| Crystal | Space group | System | Theory | Result | measured |
|---|---|---|---|---|---|
| Sc6Ni16Si7 | Fm-3m | - | PBE | a-axis lattice constant 11.42 Å | a = 11.429 Å (Mg6Cu16Si7 type) |
| LaCuOS | P4/nmm | - | PBE | crystallographic density Dx 6.091 g cm⁻³; mean NN distance 2.394 Å; a-axis lattice constant 3.996 Å; unit cell dimension c 8.556 Å; mean distance d_avg of the 4 nearest atoms from the S site 2.421 Å | density = 6.14 g/cm³ (measured density), a = 3.994, c = 8.521 Å |
| BaHfO2S | P4/mmm | - | CHGNet 0.3.0 (machine-learned potential) | Voigt–Reuss–Hill shear modulus 46.53 GPa; aggregate Young's modulus Y (VRH) 121.6 GPa; elastic tensor component C11 225.6 GPa; elastic tensor component C12 135.9 GPa; elastic tensor component C13 38.79 GPa; elastic tensor component C33 136.6 GPa | - |
| ZnZr2NiIn | Cmmm | on the lattice of LiZr2NiIn | SCAN | theoretical band gap 0.0 eV | - |
| Bi2Te2S | - | nanosheet, +2.4% uniaxial strain along a shortest lattice vector | PW91 | theoretical band gap 0.8 eV | - |
| WSSe | - | nanosheet, +1.5% biaxial strain in its plane | MACE-MPA-0 (machine-learned potential) | lowest q = 0 optical phonon frequency ν_opt (minus sign if imaginary) 173.5 cm-1 | - |
| Lu3TaO7 | C222_1 | - | PBEsol | CBM effective mass 1.28 m_e | - |
| ordered W0.25Mo0.75S2 | Pmm2 | -2% biaxial strain in the (010) plane | HSE06@PBE | theoretical band gap 1.3 eV | - |
| NbCr3C4 | Pmmm | on the lattice of VCr3C4 | r2SCAN | mean density of states in a window of roughly ±0.2 eV centred on EF 0.543 states/eV per atom; spin polarisation near the Fermi level 52.32 %; highest spin magnetic moment among all atomic sites 1.812 Bohr magnetons | - |
| ordered Cd0.4Zn0.6Te | R3m | - | SevenNet-l3i5+D3(BJ) (machine-learned potential) | Voigt–Reuss–Hill shear modulus 14.50 GPa; aggregate Young's modulus Y (VRH) 39.23 GPa; elastic tensor component C11 63.15 GPa; elastic tensor component C12 37.25 GPa; elastic tensor component C13 29.22 GPa; elastic tensor component C33 81.75 GPa | - |
| rock salt scandium nitride | Fm-3m | -3% biaxial strain in the (001) plane | TPSS | theoretical band gap 0.0 eV | unstrained ScN (Fm-3m): band gap = 0.9 eV |
| WZ aluminum arsenide | - | -2.4% uniaxial strain along [11-20] | PET-MAD-S 1.6 (machine-learned potential) | atomic volume 23 Å^3/atom | unstrained AlAs (F-43m): volume = 22.67 Å³/atom (diffraction) |
| LaLuY2O6 | P3m1 | -1.5% biaxial strain in the (0001) plane | PBE | elastic strain energy 5.301 meV/atom; half-trace of the in-plane stress tensor (compression negative) -4.057 GPa | - |
| HfTiOs2As2 | Amm2 | -0.5% biaxial strain in the (100) plane | LDA | largest As–ligand distance in the first coordination shell 2.804 Å; strain along the (100) plane normal 0.538 % | - |
| ordered PtSb0.5As0.5 | P-6m2 | - | SevenNet-0 (machine-learned potential) | atomic volume 20 Å^3/atom | - |
| 2H-gold | - | - | LDA | mean density of states in a window of roughly ±0.2 eV centred on EF 0.297 states/eV per atom; ⟨vF⟩ 12.93 10⁵ m/s; Voigt–Reuss–Hill shear modulus 32.35 GPa; aggregate Young's modulus Y (VRH) 91.89 GPa; energy relative to fcc 10.17 meV/atom; Poisson's ratio νH in the Hill approximation 0.420 | Au (Fm-3m): shear modulus = 29 GPa; Au (fcc, Fm-3m): Young's modulus = 74.5 GPa; Au (phase not stated): Poisson's ratio = 0.42 (rolled, annealed) |